Compound, Space group, System, Functional, Remark, Result, experiment
CeGaO3, No. 62, -, BLYP, doubtful: it includes the strain energy of another functional's geometry, formation energy -2.62 eV/atom, -
Nb5In2(001), No. 12, 14.7 Å slab, vdW-DF3-opt2, doubtful: it includes the strain energy of another functional's geometry, surface energy 2.15 J/m2, -
Ru2Ni, No. 63, "Co_Ni defect, 1 of 12 replaced", SG4, -, density of states within about 0.4 eV of the Fermi level 1.097 states/eV per atom, -
Cs2Tl3Cl5(100), No. 12, 20.0 Å slab, DFT (r2SCAN), -, surface energy 0.23 J/m2, -
Cu2CdGeSSe3(010), No. 8, 4.0 Å slab, hybrid DFT (HSE06), -, mean distance to the nearest neighbour 2.299 Å; distance between the film's outermost nuclei 3.881 Å; shortest distance between two atoms 2.217 Å, -
Cd4ZnTe5, Cm, -, DFT (r2SCAN), -, volume 33.8 Å³/atom, -
L12 MnPt3, No. 221, -, DFT (PBEsol), -, volume 14.5 Å³/atom, volume 14.80 Å³/atom (diffraction)
TiCrC(11-20), No. 160, 10.3 Å slab, WC, -, density of states within about 0.2 eV of the Fermi level 0.886 states/eV per atom, -
La3Cu(110), No. 123, 12.8 Å slab, hybrid DFT (HSE06), -, work function 2.71 eV, -
CsLiZrF6(11-20), No. 149, 8.2 Å slab, hybrid DFT (HSE06), -, electron affinity 1.99 eV, -
V2WCr3(100), No. 65, 6.2 Å slab, rMS-RPBEl, -, theoretical band gap 0.00 eV, -
OsAl, -, "(110) film, about 11 Å thick, with Fe for the outermost Os", DFT (r2SCAN), -, work function 4.72 eV, -